Simulation summary

When 27R-SiC (space group R3m, No. 160) (biaxial ε$_∥$ = +3%, (0001) plane) is calculated with DFT-PBEsol, the computed bandgap is 1.69 eV. As measured, unstrained SiC (phase not stated) has a band gap of 3.0 eV (298 K).
We ran DFT-PBEsol on ZrPt$_3$Si$_3$Ge (space group Pm, No. 6) and found that its computed bandgap is 0.00 eV.
When W4As3Te2Br3 (space group Pm) is calculated with optB86b-vdW, the computed bandgap is 0.00 eV.
When AlAs (space group P63mc) (on the lattice of AlP) is calculated with GW (G0W0 from LDA), the computed bandgap is 2.19 eV. Experiment gives unstrained AlAs (F-43m) a band gap of 2.17 eV (298 K).
When Cu3AsS4 (space group Pmn21) (+1.5% biaxial strain in the (001) plane, other dimensions held) is calculated with PBE+D3(BJ), the computed bandgap is 0.00 eV. Experimentally, unstrained Cu3AsS4 (Pmn21) has a band gap of 1.28 eV (powder, diffuse reflectance absorption edge).
When SiSn (space group P6$_3$mc, No. 186) is calculated with hybrid DFT (HSE06), the computed bandgap is 0.79 eV.
When S (space group P3$_2$21, No. 154) is calculated with HSE06@PBE, the computed bandgap is 2.92 eV. In the lab, S (orthorhombic, Fddd) shows a band gap of 2.6 eV.
We ran GW (G0W0 from PBE) on InAl2P3 (space group P3m1) and found that its computed bandgap is 1.89 eV.